First-principles data

Formula; Symmetry; System; Theory; Remark; Volume [Å³/atom]; experimental value
orthorhombic CoNiGe₂; Pmn2₁; -2% biaxial strain in the (001) plane; PET-OMAD-S (machine-learned potential); -; 12.7; -
orthorhombic NaMgHBr₂; Pmmm; at 1 GPa; PBEsol; -; 20.2; -
cubic zirconium nitride; -; -; PBE; -; 12.1; volume = 11.99 Å³/atom (diffraction)
orthorhombic InMnO₂; Pna2₁; -; PBE+U; -; 15.9; -
PbP; Fm-3m; at 4 GPa; PBE; -; 23.0; -
monoclinic GePSe₃; P2₁/c; -; PBE; -; 26.3; -
monoclinic CdSnO₃ (cadmium metastannate); C2/m; +2.4% uniaxial strain along [010]; r2SCAN; -; 13.8; -
Pb2TiSnO6; P4/mmm; -; r2SCAN; -; 12.9; -
tetragonal CoF₂ (cobalt(II) fluoride); P4₂/mnm; -; RPBE; not the ground state; 12.6; volume = 11.68 Å³/atom (293 K, diffraction)
tetragonal Pb₂TiHfO₆; P4/mmm; -; MACE-MPA-0 (machine-learned potential); -; 13.5; -
ZrGe2O6; C222; -; MACE-MPA-0 (machine-learned potential); -; 19.9; -
trigonal TaNbCN; P3m1; at 5 GPa; SCAN; -; 10.6; -
rock-salt lead selenide; Fm3̄m; at 1 GPa; GFN1-xTB (tight binding); -; 25.7; PbSe (Fm-3m) at ambient pressure: volume = 28.67 Å³/atom (298 K, diffraction)
rhombohedral HfWC₂; R3̄m; -1.2% biaxial strain in the (11-20) plane; PET-MAD-S 1.6 (machine-learned potential); -; 11.1; -
rhombohedral Zn₃InScO₆; R3m; -; PBEsol; -; 12.3; -
Cu3Au-type AuAg₃; -; -; PET-OMAD-S (machine-learned potential); -; 16.6; -
NaCl-type gallium phosphide; -; -; PBE; -; 17.2; GaP (F-43m): volume = 20.24 Å³/atom (diffraction)
Na3Li3Bi2; P3m1; -; PBE; -; 26.4; -
Ba3ZrTi2Se9; P4mm; -; SevenNet-0 (machine-learned potential); -; 28.0; -
fluorite-type PtGa₂; Fm3̄m; +0.8% biaxial strain in the (001) plane; LDA; -; 16.9; unstrained PtGa2 (Fm-3m): volume = 17.21 Å³/atom (diffraction)
monoclinic Hf₂Ti₃VN₆; Cm; +0.5% uniaxial strain along [001]; PET-OMAD-S (machine-learned potential); -; 10.0; -
hexagonal TaZrSe₂; P6̄m2; -; rev-vdW-DF2; -; 21.7; -
MgCoAu; Amm2; at 2.5 GPa; SevenNet-0 (machine-learned potential); -; 15.3; -
monoclinic GeSi₃; C2; -4.5% biaxial strain in the (001) plane; PBE; -; 21.1; -
Ga2NI; P-6m2; -; LDA; -; 20.6; -
monoclinic Ti₂HfO₅; Cm; -2.4% biaxial strain in the (001) plane; PBEsol; -; 11.2; -
rhombohedral In₆GaNAs₆; R3m; -; GFN1-xTB (tight binding); -; 25.8; -
cubic CaSO₄ (calcium sulfate); F4̄3m; -0.5% uniaxial strain along [001]; MACE-MPA-0+D3(BJ) (machine-learned potential); -; 25.4; unstrained CaSO4 (Cmcm): volume = 12.71 Å³/atom (diffraction)
triclinic SnO₂ (tin dioxide); P1; -; rigid-ion Morse (force field); -; 31.9; SnO2 (P42/mnm): volume = 11.92 Å³/atom (diffraction)
triclinic Li₂W₂O₇ (lithium ditungstate); P1̄; +1% biaxial strain in the (001) plane; PBEsol; -; 12.5; unstrained Li2W2O7 (P-1): volume = 12.26 Å³/atom (diffraction)
trigonal Ni₂Pd; P3̄m1; -; SevenNet-l3i5 (machine-learned potential); -; 12.7; -
CuBiSCl2; Cmcm; -; MACE-MPA-0 (machine-learned potential); -; 22.8; volume = 21.81 Å³/atom (diffraction)